Calculated properties

| crystal | space group | method | remark | formation energy [eV per atom] | expt. |
|---|---|---|---|---|---|
| Cu2HgSnO4 | I-42m, No. 121 | SevenNet-0 (machine-learned potential) | - | -0.68 | - |
| copper monoselenide | Fm-3m, No. 225 | PBE+D3(BJ) | - | -0.07 | CuSe (P63/mmc): formation enthalpy -33.5 kJ/mol, or -0.1736 eV/atom (powder, 298.15 K, EMF) |
| ordered Zn3P1.5As0.5 | R-3m, No. 166 | PET-OMat-S (machine-learned potential) | - | -0.01 | - |
| NbTi3Si4 | Pmmm, No. 47 | PBEsol | - | -0.58 | - |
| W2Ag | P-3m1, No. 164 | LDA | - | 0.51 | - |
| NbPt2Se6 | C2/m, No. 12 | LDA | doubtful: it includes the strain energy of another functional's geometry | -0.43 | - |
| Pb5Zr3Sn2O15 | R3m, No. 160 | MACE-MPA-0 (machine-learned potential) | - | -2.17 | - |
| ScGaTe2H2 | Pmm2, No. 25 | PBEsol | - | -0.37 | - |
| Ta6C5 | C2/m, No. 12 | PBEsol | - | -0.71 | - |
| ZrSi3O8 | P3 | LDA | doubtful: it includes the strain energy of another functional's geometry | -3.11 | - |
| Sn2PbSi5 | P-42m, No. 111 | LDA | doubtful: it includes the strain energy of another functional's geometry | 0.21 | - |
| ordered Ta0.5Nb0.5C | P4/mmm, No. 123 | AM05 | - | -0.67 | - |
| Lu2O3 | Ia-3 | r²SCAN | doubtful: it includes the strain energy of another functional's geometry | -3.89 | formation enthalpy -1878.2 kJ/mol (298.15 K) |
| ZrVHg | I4mm, No. 107 | PBEsol | - | 0.10 | - |
| BIn2N3 | P3m1, No. 156 | MACE-MPA-0 (machine-learned potential) | - | 0.23 | - |
| CdS5 | Pmn2_1, No. 31 | PBE+D4 | - | -0.10 | - |
| PtAg3 | Pm-3m, No. 221 | r²SCAN | - | -0.02 | - |
| K2Li2Ta3NbO12 | R3, No. 146 | SevenNet-0 (machine-learned potential) | - | -2.62 | - |
| HfZrTi2Si4 | Pm, No. 6 | PBE | doubtful: it includes the strain energy of another functional's geometry | -0.81 | - |
| HfSnNO | R3m, No. 160 | PBEsol | - | -1.65 | - |
| SnGeSb4Se8 | Cm, No. 8 | PBE | doubtful: it includes the strain energy of another functional's geometry | -0.20 | - |
| Nb3Ir | Pm-3n, No. 223 | PBE | doubtful: it includes the strain energy of another functional's geometry | -0.42 | - |
| Hf2WVO8 | Cmmm, No. 65 | PBEsol | - | -2.78 | - |
| VTaSi2 | Pmmm, No. 47 | LAK | - | -0.18 | - |
| Pd3Ag3Sn2 | Pmm2 | PBEsol | doubtful: it includes the strain energy of another functional's geometry | -0.17 | - |
| W2Mo2S3Te5 | Pm, No. 6 | LDA | doubtful: it includes the strain energy of another functional's geometry | -0.47 | - |
| Sr3MnGe5O14 | P321, No. 150 | PBE+U | - | -2.53 | - |
| SnGe2Te3 | Cm, No. 8 | PBE | - | -0.15 | - |
| AlSc4N5 | I4/m | PET-OMat-S (machine-learned potential) | - | -1.75 | - |
| lithium nitridoferrate(III) | Ibam, No. 72 | rSCAN | doubtful: it includes the strain energy of another functional's geometry | -0.48 | - |
| ordered AlAs0.5Sb0.5 | P-4m2, No. 115 | PET-OMat-S (machine-learned potential) | - | -0.29 | - |
| ordered WGe0.2Si1.8 | Imm2, No. 44 | PBEsol | - | -0.39 | - |